DFT results

formula, space group, theory, V/N [Å^3/atom], expt.
Ca3Zn2 intermetallic, No. 136, DFT (r2SCAN), 27.7, -
RaAc2PdO5, P4/mbm, DFT (r2SCAN), 17.1, -
AgAl intermetallic, No. 187, DFT (r2SCAN), 16.4, AgAl (R-3m): volume 17.18 Å³/atom (diffraction)
AgSn2Bi, P4/mmm, r2SCAN+rVV10, 25.3, -